Calculated properties

With DFT (PBEsol), we obtain for Ge7Pb3 [R3m] (at the lattice parameters of Sn3Ge7) a density of states within about 0.2 eV of the Fermi level of 0.241 states/eV per atom. Calculations on GaNaO2 [R-3m] (under biaxial strain of +2% in the (0001) plane) with DFT (r2SCAN) yield a volume of 10.5 Å³/atom. Experiment gives unstrained GaNaO2 (Pna21) a volume of 13.12 Å³/atom (diffraction). With DFT (PBEsol), we obtain for CsInSe [C2/m] a mean electron effective mass of 0.66 m_e. With DFT (r2SCAN), we obtain for Cd3SeTe3Zn [Cm] a hole mass (harmonic mean over directions) of 0.228 m_e, a shear modulus (Hill average) of 16.43 GPa, a Young's modulus (Hill average) of 43.88 GPa, a Poisson's ratio (Hill average) of 0.335 and a longitudinal speed of sound in a polycrystal of 3.430 km/s. With DFT (r2SCAN), we obtain for ClFH4Mg2Rb2 [I4/mmm] a static dielectric constant of 12.8. Calculations on Ca2S3SeZn2 [Pm] with r2SCAN+D4 yield a mean electron effective mass of 0.38 m_e. With SCC-DFTB (tight binding), we obtain for Si-III (at 1.5 gigapascals) a computed band gap of 0.00 eV. As measured, Si (BC8, Ia-3) at ambient pressure has a band gap of 0.03 eV (direct). With bond-order (force field), we obtain for CdTe3Zn2 [Cc] a volume of 29.4 Å³/atom. Calculations on sphalerite SeZn (under uniaxial strain of +3% in the [001] direction) with PET-OMat-S (machine-learned potential) yield an energy relative to the unstrained cell of 3.440 meV/atom and a uniaxial stress, positive in tension of 1.564 GPa. With SevenNet-l3i5 (machine-learned potential), we obtain for Al2O5Zn2 [Ima2] a formation energy of -2.20 eV/atom. With DFT (PBEsol), we obtain for AsInO3 [R3m] an elastic Debye temperature of 285.8 K. With DFT (r2SCAN), we obtain for IrRh7 [Fm-3m] an electron-phonon coupling constant λ of 0.416 and an electrons' mean free path at 300 K of 6.843 nm. Calculations on Zr8Sn3Ge [P422] with PET-OMat-S (machine-learned potential) yield a lowest optical phonon at the zone centre (negative if imaginary) of 80.22 cm⁻¹. With r2SCAN+D3(BJ)-ATM, we obtain for AlInO6W [P-31c] (remark: without LO-TO splitting) a highest zone-center phonon frequency of 831 cm-1. With PET-OMat-S (machine-learned potential), we obtain for AuCdCs2I [P4/nmm] (remark: without LO-TO splitting) a highest zone-center phonon frequency of 109 cm-1. With EAM (force field), we obtain for Ni5Pt [P4/mmm] a lowest optical phonon at the zone centre (negative if imaginary) of 79.05 cm⁻¹.